Within PBE+D3(BJ), a sheet of BAs is found to have an average two-dimensional elastic modulus E2D of 117.7 N/m.
Within rVV10, gamma-gallium(II) selenide (+0.75% biaxial strain in the (0001) plane) is found to have a mean atomic volume of 25.9 Å³/atom. When unstrained GaSe (P63/mmc) is measured, the volume is 24.24 Å³/atom (diffraction).
Within optB88-vdW, ZrW3TiC5 (R3m) (at 6 GPa) is found to have a DOS near EF (about ±0.2 eV) of 0.435 states/eV per atom.
Within r²SCAN, ScYO3 (R3c) is found to have a mean atomic volume of 12.9 Å³/atom.
ScY6Li (P-6m2) was studied in GGA-PBE, where its elastic constant C33 equals 71.12 GPa and its elastic constant C44 equals 11.15 GPa.
Within GGA-PBE, ordered MnHg0.5Cd0.5 (Fm-3m) is found to have a mean atomic volume of 17.9 Å³/atom.
InAlB2N4 (Pm) (+3% biaxial strain in the (010) plane, other dimensions held) was studied in r²SCAN (remark: doubtful), where its hole effective mass mh* harmonically averaged over directions equals 0.478 m0.
Within GGA-PBEsol, InAl3O6 (Cm) is found to have a hole effective mass mh* harmonically averaged over directions of 2.829 m0.
BaAg2ZrTe4 (Cmm2) was studied in PET-OMAD-S (machine-learned potential), where its formation enthalpy equals -0.68 eV atom⁻¹.
Within revPBE, Li6BSi2 (P-62m) (remark: doubtful: it includes the strain energy of another functional's geometry) is found to have a formation enthalpy of 0.08 eV atom⁻¹.
Within LDA, rutile niobium(IV) oxide is found to have a mean atomic volume of 11.4 Å³/atom. Measurements on NbO2 (I41/a) find a volume of 11.71 Å³/atom (diffraction).
BaFe2TiO6 (R3) was studied in GGA-PBEsol, where its a-axis lattice constant equals 5.296 Å, its lattice parameter c equals 14.20 Å, its crystal density equals 5.675 g cm⁻³ and its avg. NN distance rNN equals 2.000 Å.
Within GGA-PBEsol, TiNbC (R3m) is found to have a DOS near EF (about ±0.2 eV) of 0.731 states/eV per atom, a mean carrier speed at the Fermi energy of 3.326 10⁵ m/s, an isotropically averaged Drude plasma energy of 4.455 eV, a ħω_p,ab of 4.272 eV, a c-axis Drude plasma frequency of 4.801 eV and a bulk resistivity × MFP, directional mean of 9.977 10⁻¹⁶ Ω m².
Mn3PO7 (R3m) was studied in r²SCAN (remark: without LO-TO splitting), where its highest optical phonon frequency at Γ equals 1038 1/cm.
C54 titanium disilicide (+1.5% uniaxial strain along [100]) was studied in GGA-PBE, where its a-axis lattice constant equals 4.881 Å, its b equals 8.256 Å, its lattice parameter c equals 8.553 Å, its crystal density equals 4.010 g cm⁻³, its avg. NN distance rNN equals 2.549 Å and its shortest Ti–X distance (X in the first shell) equals 2.564 Å. Experimentally, TiSi2 (Fddd) has a = 4.8, b = 8.268, c = 8.552 Å (diffraction, on the paper's own axes). Experimentally, unstrained TiSi2 (Fddd) has a density of 4.043 g/cm³.
La2YLuO6 (P3m1) was studied in GGA-PBE (remark: without LO-TO splitting), where its highest optical phonon frequency at Γ equals 526 1/cm.
Fe3TeO6 (R3) was studied in CHGNet 0.3.0 (machine-learned potential), where its min. optical phonon freq. at Γ (imag. as negative) equals 91.47 1/cm.
Within GGA-PBEsol, BaPtP (P213) (-1.5% uniaxial strain along [111]) is found to have an a-axis lattice constant of 6.512 Å, a crystal density of 8.743 g cm⁻³, an avg. NN distance rNN of 2.606 Å, a shortest P–X distance (X in the first shell) of 2.343 Å, a longest P–neighbour distance in the first coordination sphere of 2.354 Å and a mean transverse strain ε_trans of 0.469 %. Experimentally, unstrained BaPtP (cubic LaIrSi-type, P213) has a = 6.533 Å (300 K, powder X-ray diffraction).
wurtzite aluminium phosphide (P63mc) was studied in GGA-PBE, where its mean atomic volume equals 21.2 Å³/atom.
Within GGA-PBEsol, ordered AlP0.25As0.5Sb0.25 (Pmm2) is found to have a formation enthalpy of -0.35 eV atom⁻¹.
Within PET-MAD-S 1.6 (machine-learned potential), a sheet of TiSSe is found to have a formation enthalpy of -1.40 eV atom⁻¹.
ordered Hf0.25Zr0.75O2 (I-42m) (-1.6% biaxial strain in the (110) plane) was studied in GGA-PBE, where its energy relative to the unstrained structure equals 5.124 meV/atom and its average in-plane normal stress (+ tensile, − compressive) equals -4.385 GPa.
Within LDA, In2SbCl (P-6m2) is found to have a formation enthalpy of -0.27 eV atom⁻¹.
MnCdTe2 (P-3m1) was studied in RPBE, where its min. optical phonon freq. at Γ (imag. as negative) equals 54.90 1/cm.
YGaAl2N4 (P3m1) was studied in MACE-MPA-0 (machine-learned potential) (remark: without LO-TO splitting), where its highest optical phonon frequency at Γ equals 732 1/cm.
A sheet of ordered AlTe0.25Se0.5S0.25 was studied in r²SCAN (remark: doubtful), where its ionization potential (IP) equals 5.77 eV.
ordered Ge0.5Si0.5S2 (I-4) (+2% biaxial strain in the (001) plane) was studied in SevenNet-l3i5 (machine-learned potential), where its energy relative to the unstrained structure equals 1.046 meV/atom and its average in-plane normal stress (+ tensile, − compressive) equals 0.333 GPa.
Within r²SCAN, ordered Hf0.25Ti0.75Si (Pmmm) (+4.5% biaxial strain in the (001) plane) is found to have a DOS near EF (about ±0.2 eV) of 0.555 states/eV per atom, an energy relative to the unstrained structure of 30.82 meV/atom and an average in-plane normal stress (+ tensile, − compressive) of 6.583 GPa.
Within GGA-PBE, Zn2TiGeO6 (R3) is found to have an electron band mass of 0.91 m0.
Within GGA-PBEsol, beta-HgS (F-43m) is found to have a modulus of rigidity (Hill average) of 15.88 GPa, a Hill-averaged Young's modulus of 43.79 GPa, an elastic constant C11 of 71.13 GPa, an elastic constant C12 of 54.69 GPa, an elastic constant C44 of 24.63 GPa and a VRH Poisson's ratio of 0.379. Measurements on it find a C11 of 81.3 GPa (cubic), a C12 of 62.2 GPa (β, 300 K) and a C44 of 26.4 GPa (β, 300 K).
Within TPSS, NbNBr (Pmn21) is found to have a computed bandgap energy of 0.00 eV.
Within GGA-PBEsol, Mg2ScPO2 (I4/mmm) is found to have a min. optical phonon freq. at Γ (imag. as negative) of -27.01 1/cm.